Simulation summary

[GGA-PBEsol] BiPt4Sb3Sc4 in P-43m, #215: average electron effective mass = 0.12 m0
[N12] AsGeNa in R3m, #160 (remark: without LO-TO splitting): highest phonon wavenumber at q = 0 (without LO–TO splitting) = 270 cm-1
[DD-PBE0] monoclinic silicon arsenide, at 6 GPa: calculated direct gap Eg,dir = 0.734 eV; vs experiment: SiAs (C2/m) at ambient pressure: band gap 1.45 eV (powder, diffuse reflectance)
[RS-DDH] orthorhombic antimony selenide in Pnma, #62: calculated energy gap = 1.25 eV; vs experiment: band gap 1.15 eV
[GGA-PBEsol] Hg4Mg2SSe4Te in C2/m, #12: lowest zone-center optical phonon frequency (negative if imaginary) = -88.77 cm-1
[GGA-PBEsol] Hg2MgPbSTe3 in P1, #1: directionally averaged hole effective mass (harmonic mean) = 0.883 m0, shear modulus (VRH average) = 8.50 GPa, isotropic Young's modulus in the Voigt–Reuss–Hill (VRH) scheme = 22.54 GPa, highest Gamma-point phonon wavenumber of the calculated cell = 345.7 cm-1, Hill-averaged Poisson ratio = 0.325, isotropic aggregate VP = 2.184 km/s
[PET-MAD-S 1.6+D3(BJ) (machine-learned potential)] aluminum niobate in P2/c, #13, -2% biaxial strain in the (100) plane: energy difference ΔE with respect to the unstrained lattice = 8.142 meV/atom, mean biaxial stress (tension positive) = -6.413 GPa
[PET-MAD-S 1.6 (machine-learned potential)] AgAuSc in I4mm, #107: C44 = 49.48 GPa, Hill-averaged Poisson ratio = 0.315
[r²SCAN] ordered Ta1.5Nb0.5Mn in Fmm2, #42: mass density = 13.03 g cm⁻³, average nearest-neighbor distance ⟨dNN⟩ = 2.577 Å, lattice parameter a = 5.068 Å, lattice parameter b = 8.578 Å, length of lattice vector c = 8.743 Å, average distance from Nb to its 15 nearest neighbors = 3.001 Å
[RS-DDH] Br3ClHgNa2 in Cm, #8: calculated energy gap = 4.12 eV
[GGA-PBEsol] NbRu2 in Fd-3m, #227: density of states within about 0.2 eV of the Fermi energy = 1.202 states/eV per atom, shear modulus (VRH average) = 110.2 GPa, isotropic Young's modulus in the Voigt–Reuss–Hill (VRH) scheme = 292.2 GPa, C11 = 391.9 GPa, C12 = 225.0 GPa, C44 = 132.7 GPa
[PBEsol0] α-cristobalite-like carbon dioxide in P41212, #92: calculated direct gap Eg,dir = 9.836 eV